Simulation summary

Compound	Space group	System	Method	Remark	Result	observed
La1 Na1 O6 Sb1 Sc1	Pc	-	HSE06	-	magnetic moment 0.00 μB per atom	-
defect chalcopyrite CdAl2Te4	I-4	-	a search for surface states (r2SCAN+rVV10)	may differ on a face or cut of like energy	computed reach of empty surface states into the gap 0.00 eV; computed reach of filled surface states into the gap 0.65 eV; computed part of the gap that surface states fill 0.65 eV	-
4H-gallium selenide	-	-	r2SCAN+D4	-	density 5.00 g/cm³; energy above competing phases -92 meV/atom	GaSe (hexagonal, P63/mmc): density = 5.03 g/cm³
Ba2 O6 Te1 Zn1	Fm-3m	-	r2SCAN+rVV10	-	volume 13.4 Å³ per atom	-
Ba8Sr7CdTi16O48	I4mm	(100) surface	r²SCAN	-	surface energy 1.44 J/m²	-
Ruddlesden-Popper Ba2SnO4	I4/mmm	-	G0W0 from r2SCAN	-	computed excess of the least direct gap over the band gap by G0W0, before the exciton 0.38 eV	-
Ga20 In1 La11 O48 (001)	F222	-	r²SCAN	may be polar	surface energy 1.53 J/m²	-
α-bismuth niobate	-	-	r²SCAN	-	volume 14.0 Å³ per atom	volume = 13.83 Å³/atom (diffraction)
YZr2N3	P-3m1	-	r²SCAN	-	shear modulus 157 GPa; Young's modulus 385 GPa	-
Ca4Al6O12Te	I-43m	-	r²SCAN	-	density 2.77 g/cm³; energy above competing phases -5 meV/atom; cohesive energy 6.09 eV/atom	-
Cu3 La4 Sb8	I-42m	-	r²SCAN	-	shear modulus 33 GPa; Young's modulus 85 GPa	-
MgBi2	C2/m	-	r2SCAN+rVV10	-	volume 28.6 Å³ per atom	-
Cu2 Ge1 Hg1 S1 Te3	Cm	-	HSE06	-	volume 26.5 Å³ per atom	-
Ga1 Ge3 Rh4 (2-1-13)	R3	-	r²SCAN	-	surface energy 1.41 J/m²	-
C1 N2 Zr6 (001)	P42/mnm	-	r²SCAN	-	surface energy 2.31 J/m²	-
karelianite (vanadium sesquioxide)	-	-	r2SCAN+rVV10	the magnetic order is undecided	magnetic moment 0.00 μB per atom	-
Al5 Hf1 Ti2 (114)	I4/mmm	-	r²SCAN	-	work function 4.38 eV	-
Hf11N12	P-1	(001) surface	r²SCAN	on (001), O next to Hf, H to N	energy of H2O's fragments side by side in r2SCAN -1.27 eV	-
Cu7 Ge1	P-6m2	-	r²SCAN	-	magnetic moment 0.00 μB per atom	-
Pd6 S1	P-31c	-	RPBE	+3.72 eV on another face	adsorption energy of OOH by RPBE 4.18 eV	-
ordered Ta0.4Nb0.6	Fmmm	-	r²SCAN	-	density 11.79 g/cm³; energy above competing phases 3 meV/atom; cohesive energy 7.04 eV/atom; states at Fermi level 1.34 per eV per atom	-
Ge4 Ir1 La2 Pd3 (104)	P4mm	-	r²SCAN	-	surface energy 1.27 J/m²	-
Hf1 O16 Sn12 Sr3	P1	-	HSE06	-	computed band gap 0.47 eV	-
Ni2 Sn1 Zn1	Fm-3m	-	r²SCAN	-	formation energy -0.16 eV per atom	-